Crystal	Symmetry	System	Functional	Remark	Result	expt.
wurtz-stannite Ag₂CdSiS₄	-	-	HSE06	-	unit cell dimension a 7.695 Å; b-axis lattice constant 7.080 Å; c 6.612 Å	a = 7.957 Å (single crystal, 294 K, single-crystal X-ray diffraction, on the paper's own axes)
Cd₅HgS₃Te₂Se	No. 8	-	GLLB-SC	-	mh* (harmonic average over directions) 0.265 m_0	-
Hf₂Sn₃Se₁₀	No. 12	-	r2SCAN+D3(BJ)	without LO-TO splitting	highest optical phonon frequency at Γ 241 cm⁻¹	-
W₃ReSe₇Te	No. 6	P atom occupying a Se lattice site (site 1 of 7), 14.3% P doping	LDA	doubtful: the average over energy may be far from the value at the Fermi level itself, and can even change the other way	electronic DOS in a window of about ±0.4 eV centered on the Fermi energy 0.088 states/eV per atom	-
Sr₂Au₄Zn₃Ga	No. 21	-	AM05	-	electronic DOS in a window of about ±0.4 eV centered on the Fermi energy 0.407 states/eV per atom	-
Pd₃InSn(100)	No. 12	d_slab = 14.6 Å	HSE06	-	calculated Eg 0.00 eV	-
Li₂PbO₃	-	film with its surfaces parallel to the (010) planes, ca. 14 Å thick	r²SCAN	-	IP 5.61 eV	-
Ti₂InN MAX phase	-	Be atom occupying an In lattice site, 1 out of 8	MACE-MPA-0 (machine-learned potential)	-	substitution energy 0.96 eV	-